We ran TASK on SrTiF6 in R-3m (remark: doubtful) and found that its effective mass of electrons is 6.79 m₀.
When Cs2NaRhCl6 in P-3m1 is calculated with DFT-r2SCAN, the mass density is 3.375 g/cm^3, the ⟨d_NN⟩ is 2.651 Å, the cell length a is 7.256 Å, the unit-cell parameter c is 6.521 Å and the average of the 6 shortest interatomic distances from the Na site is 2.716 Å.
When BaSrScNbO6 in #8 (-0.5% biaxial strain in the (001) plane) is calculated with DFT-r2SCAN, the cell length a is 9.931 Å, the lattice parameter b is 5.742 Å, the unit-cell parameter c is 5.785 Å, the mass density is 5.648 g/cm^3, the ⟨d_NN⟩ is 2.137 Å and the shortest center-to-vertex distance in the Sr coordination polyhedron is 2.632 Å.
We ran MACE-MPA-0 (machine-learned potential) on Sc3Pd2Ag in #123 and found that its second-order elastic constant C44 is 36.87 GPa, its ν (Hill average) is 0.341, its aggregate compressional wave velocity V_P is 4.345 km/s, its polycrystalline transverse sound velocity is 2.135 km/s and its θ_D from elastic constants is 267.9 K.
We ran DFT-HSE06 on HfAl2Si in #119 and found that its near-Fermi-level density of states (DOS, window half-width ≈ 0.2 eV) is 0.178 states/eV per atom and its average electron speed at the Fermi level is 5.775 10⁵ m/s.
We ran PET-OMAD-S (machine-learned potential) on hexagonal WN in #187 and found that its mean atomic volume is 10.1 Å³/atom. Experiment gives it a volume of 10.23 Å³/atom (diffraction).
We ran PBEsol+D3 on K2HgSiSe4 in #121 and found that its formation enthalpy is -0.80 eV atom⁻¹.
When AlPbO3 in P-31m is calculated with DFT-r2SCAN, the formation enthalpy is -2.05 eV atom⁻¹.
When VAu3 in #166 is calculated with DFT-HSE06, the near-Fermi-level density of states (DOS, window half-width ≈ 0.4 eV) is 0.376 states/eV per atom, the spin polarization around the Fermi energy is 8.27 % and the max. atomic spin moment m_s is 2.740 μB.
We ran HISS on BaZnSn in #12 and found that its mean atomic volume is 29.0 Å³/atom. When BaZnSn (P63/mmc) is measured, the volume is 31.37 Å³/atom (diffraction).
When VWIrNi in #47 is calculated with DFT-PBEsol, the frequency of the lowest Γ-point optical mode (negative values denote imaginary frequencies) is 138.8 cm⁻¹, the electron-phonon mass enhancement parameter λ is 0.361 and the electron MFP at 300 K is 8.139 nm.
When SiS2 in P21/c is calculated with PET-OMAD-S+D3(BJ) (machine-learned potential) (remark: without LO-TO splitting), the highest optical phonon frequency at Γ is 595 cm⁻¹. In the lab, SiS2 (bulk chain structure of edge-sharing tetrahedra, Ibam) shows a highest zone-centre phonon of 630 cm⁻¹ (Raman).
We ran r2SCAN+D3(BJ) on Zr2Mo2CN in P2/m and found that its θ_D from elastic constants is 517.3 K.
We ran DFT-HSE06 on CaGeO3 in #63 and found that its theoretical band gap is 4.57 eV.
We ran DFT-PBEsol on ZrNi6Al in #123 (at 4 GPa) and found that its near-Fermi-level density of states (DOS, window half-width ≈ 0.2 eV) is 0.730 states/eV per atom.
We ran DFT-PBEsol on BaCaBiF in #129 (remark: doubtful) and found that its direction-averaged optical dielectric constant is 7.424 and its n_∞ (orientational average) is 2.725.